DFT results

crystal  space group  system  method  remark  calculated bandgap energy [eV]  expt.
orthorhombic ordered SrZr0.5Ti0.5O3  Pmm2, no. 25  -  LDA  -  2.50  -
tetragonal Al5 Bi1 P4  I-4, no. 82  -  HSE06@PBE  -  1.89  -
cubic ordered Ba0.5Sr0.5Hf0.5Ti0.5O3  F-43m, no. 216  under 10 GPa  PBEsol  -  2.59  -
hexagonal GST-147  -  under biaxial strain of -1% in the (0001) plane  HSE06@PBE  doubtful: the step to a band edge, which was taken from another method's bands, may not hold here  0.29  GeSb4Te7 (amorphous): optical gap 0.5 eV (film, optical transmission)
δ-molybdenum mononitride  P63mc, no. 186  under biaxial strain of -1.5% in the (0001) plane  r2SCAN  -  0.00  unstrained MoN (P63mc): band gap 0 eV (a metal, no gap)
LiNbO2S  Cc  +1.5% biaxial strain in the (001) plane  r2SCAN  -  0.84  -
1T-tin(IV) sulfide  -  under biaxial strain of -0.8% in the (0001) plane  LDA (VWN)+SOC  -  1.10  unstrained SnS2 (hexagonal, P-3m1): band gap 2.3 eV
orthorhombic Al2 Mn1 Te4  Fmm2, no. 42  under biaxial strain of -2.4% in the (001) plane  AM05+U  -  0.80  -